Calculated properties

[HSE06@PBE] YKS₂ (R-3m), +3% uniaxial strain along [1-100], other dimensions held: computed energy band gap = 3.47 eV; vs lab value: YKS2 (R-3m): band gap 4.01 eV (doped, band edge in photoluminescence excitation)
[DFT-PBE] GaInTe₃, free-standing 2D crystal (remark: doubtful): VBM depth below vacuum = 5.36 eV